F8K6Sr in R-3 / r2SCAN / density: 2.816 g/cm³ / mean distance to the nearest neighbour: 2.505 Å / lattice constant a: 10.76 Å / lattice constant c: 8.361 Å / mean distance from the K site to its 7 nearest neighbours: 2.819 Å
Zr2NbSnS8 in P2/m / r2SCAN+D3(BJ) / density: 4.096 g/cm³ / mean distance to the nearest neighbour: 2.513 Å / lattice constant a: 5.845 Å / lattice constant b: 3.579 Å / lattice constant c: 12.61 Å / β of the conventional cell: 90.12 °
Al2C3Fe5 in R-3m / r2SCAN / density: 6.029 g/cm³ / mean distance to the nearest neighbour: 2.055 Å / lattice constant a: 2.836 Å / lattice constant c: 43.80 Å / mean distance from the Fe site to its first shell of neighbours: 1.953 Å
Ag3HfBr7 in Cm / PBEsol / density: 4.966 g/cm³ / mean distance to the nearest neighbour: 2.559 Å / lattice constant a: 8.909 Å / lattice constant b: 9.805 Å / lattice constant c: 8.325 Å / β of the conventional cell: 102.6 °
V3Zn in Pm-3m, collinear AFM, moments changing sign from one (111) plane to the next / PBEsol / density: 6.919 g/cm³ / mean distance to the nearest neighbour: 2.646 Å
Al2CoFeMn2Rh2 in P-4m2 / PBEsol / density: 8.216 g/cm³ / mean distance to the nearest neighbour: 2.508 Å / lattice constant a: 4.108 Å / lattice constant c: 5.802 Å / mean distance from the Rh site to its 8 nearest neighbours: 2.514 Å
Tl3SeO3F3 in R3m / r2SCAN / density: 7.565 g/cm³ / mean distance to the nearest neighbour: 2.113 Å / lattice constant a: 6.001 Å / mean distance from the Se site to its 6 nearest neighbours: 1.830 Å
CuMg4Pd3 in Cmcm / r2SCAN / density: 6.374 g/cm³ / mean distance to the nearest neighbour: 2.720 Å / lattice constant a: 6.235 Å / lattice constant b: 12.59 Å / lattice constant c: 6.373 Å
Bi2O6RuSc in P4/mmm / r2SCAN / density: 8.555 g/cm³ / mean distance to the nearest neighbour: 2.139 Å / lattice constant a: 5.673 Å / lattice constant c: 3.981 Å / mean distance from the Sc site to its 6 nearest neighbours: 2.035 Å
CrCu2 in I4/mmm / PBEsol / density: 8.066 g/cm³ / mean distance to the nearest neighbour: 2.511 Å / lattice constant a: 3.046 Å / lattice constant c: 7.947 Å / mean distance from the Cu site to its 10 nearest neighbours: 2.549 Å
Cd2HfZrN4 in Imma, Imma order with 46% unlike pairs / r2SCAN / density: 8.951 g/cm³ / mean distance to the nearest neighbour: 2.281 Å / lattice constant a: 6.592 Å / lattice constant b: 6.630 Å / lattice constant c: 9.348 Å
CoGa5U in P4/mmm / PBEsol / density: 9.312 g/cm³ / mean distance to the nearest neighbour: 2.579 Å / lattice constant a: 4.179 Å / lattice constant c: 6.593 Å / mean distance from the Co site to its 8 nearest neighbours: 2.449 Å [experimental value: density = 8.88 g/cm³ (HoGa5Co type, single crystal, X-ray density, X-ray diffraction), a = 4.233, c = 6.723 Å (diffraction)]
Sn3Pb6Si5 in R3m / r2SCAN / density: 6.490 g/cm³ / mean distance to the nearest neighbour: 2.659 Å / lattice constant a: 4.432 Å / lattice constant c: 78.49 Å / mean distance from the Pb site to its 4 nearest neighbours: 2.835 Å
H6PbPt in R-3m / r2SCAN / density: 8.311 g/cm³ / mean distance to the nearest neighbour: 1.762 Å / lattice constant a: 4.775 Å / lattice constant c: 12.40 Å / mean distance from the Pt site to its 6 nearest neighbours: 1.635 Å
N2O8SnSr in C2/m / HSE06 / density: 4.281 g/cm³ / mean distance to the nearest neighbour: 1.513 Å / lattice constant a: 7.632 Å / lattice constant b: 4.893 Å / lattice constant c: 7.566 Å / β of the conventional cell: 95.77 °
Bi2Zn in P6/mmm / PBEsol / density: 9.726 g/cm³ / mean distance to the nearest neighbour: 3.167 Å / lattice constant a: 5.426 Å / lattice constant c: 3.236 Å / mean distance from the Zn site to its 14 nearest neighbours: 3.485 Å